Computed values

crystal	symmetry	case	expt.	method	remark	ΔEf [eV atom⁻¹]
Ga3TeSe2	C2/m	-	-	r2SCAN+D3(BJ)	-	-0.57
Ag4SrSb4	I4/m	-	-	hybrid DFT (HSE06)	-	-0.11
CaAs	Fm-3m	-	-	PET-MAD-S 1.6 (machine-learned potential)	-	-0.93
Ir6MnMo	P-6m2	-	-	hybrid DFT (HSE06)	not the ground state	-0.28
Li3Pt12Co	P4/mmm	-	-	SOGGA	doubtful: it includes the strain energy of another functional's geometry	-0.28
BaKAs	F-43m	-	-	RPA@r2SCAN	-	-0.92
NiCaO3	Pm-3m	-	-	DFT (r2SCAN)	-	-1.73
CsCdIrCl6	P312	-	-	DFT (r2SCAN)	-	-1.28
W3TaSe8	Pmm2	-	-	rev-vdW-DF2	-	-0.61
AlZn5Ag2	I4/mmm	initial space group I4mm	-	SevenNet-0 (machine-learned potential)	-	-0.06
In3AlS4	Cc	-	-	DFT-PBEsol	-	-0.61
Ni8CoFe3	Cmmm	-	-	PET-OMat-S (machine-learned potential)	-	-0.08
TaIr5	C2/m	-	-	r2SCAN+rVV10	-	-0.38
Sn2AgAu2Ni3	Amm2	-	-	DFT (r2SCAN)	-	0.07
GaAuOS	P21/c	-	-	DFT-PBEsol	-	-0.88
Sn3HfTeS7	Pm	-	-	r2SCAN+D3(BJ)	-	-0.80
rock-salt HgSe	Fm-3m	started as I4/mmm	HgSe (F-43m): formation enthalpy -46 kJ/mol (298 K, thermochemical tables)	optB88-vdW	-	-0.07
PdGeF6	R-3m	-	-	DFT-PBEsol	-	-1.48
NbRhCu4	F-43m	-	-	r2SCAN-L	-	-0.12
tungsten diboride	R-3m	-	-	PET-OMat-S (machine-learned potential)	-	-0.32
Ti3Se5	C2/c	-	-	DFT (r2SCAN)	-	-1.28
CuGe2P3	Cc	-	-	optPBE-vdW	-	-0.10
Ni4Au3	C2/m	-	-	LAK	doubtful: it includes the strain energy of another functional's geometry	0.17
Fe2InN	P63/mmc	-	-	DFT (LDA)	doubtful: it includes the strain energy of another functional's geometry	-0.23
Co2TiSc	P4/mmm	-	-	DFT-PBEsol	-	-0.41
PdCo3	Pmmn	-	-	DFT (LDA)	doubtful: it includes the strain energy of another functional's geometry	0.07
ZrNi2Zn3	P6/mmm	-	-	DFT (LDA)	doubtful: it includes the strain energy of another functional's geometry	-0.36
Zr3GeAs	Cmcm	-	-	PET-OMAD-S (machine-learned potential)	-	-0.84
WV2ZrN2	I-4m2	-	-	PET-MAD-S 1.6 (machine-learned potential)	-	-0.90
MnCrW2	Fm-3m	-	-	SevenNet-l3i5 (machine-learned potential)	-	-0.01
GaAl2Zn3Au3Ti3	P-1	-	-	PET-OMat-S (machine-learned potential)	-	-0.38
Ta3TiMn8Al4	Pm-3m	-	-	DFT-PBEsol	-	-0.31